Simulation summary

GW (G0W0 from PBE) gives rhombohedral LaAlO3 (uniaxial strain ε = +3% along [0001]) a calculated band gap of 5.64 eV. In experiments on unstrained LaAlO3 (rhombohedral perovskite, R-3c), the band gap is 5.5 eV (single crystal, 300 K, VUV optical absorption).

DFT (r2SCAN) gives tetragonal SnCdS2 in P4/mmm (uniaxial strain ε = +1% along [100]) a calculated band gap of 0.00 eV.

GFN1-xTB (tight binding) gives InB3N2As2 in P3m1 a calculated band gap of 0.00 eV.

GW (G0W0 from PBE) gives trigonal LaScO3 in P3m1 (under 16 GPa) a calculated band gap of 5.51 eV. In experiments on LaScO3 (Pnma) at ambient pressure, the band gap is 6.0 eV (onset of optical conductivity).

DFT (PBEsol) gives monoclinic Ta3NbN4O4 in Cm a calculated band gap of 2.00 eV.

hybrid DFT (HSE06) predicts that tetragonal LuYAl2O6 in P4/mmm has a calculated band gap of 4.48 eV.

revPBE predicts that tetragonal Pb2HfTiO6 in P4/mmm has a calculated band gap of 1.69 eV.

PBE0 predicts that In3Al3Sb3PAs2 in Cm (at 0.5 GPa) has a calculated band gap of 1.40 eV.

DFT (PBEsol) predicts that tetragonal Re3Mn3In2C2 in P-4m2 (ε_biax = -1.5% in the (001) plane) (remark: not the ground state) has a calculated band gap of 0.00 eV.

PBEsol+D3 gives CdZnS2 in P3m1 a calculated band gap of 1.27 eV.

DFT (PBEsol) predicts that trigonal ordered Ge0.25Si0.75O2 in P3 (uniaxial strain ε = +1.6% along [0001]) has a calculated band gap of 4.64 eV.

HSE06@PBE gives monoclinic SnCSi2O8 in C2 a calculated band gap of 4.76 eV.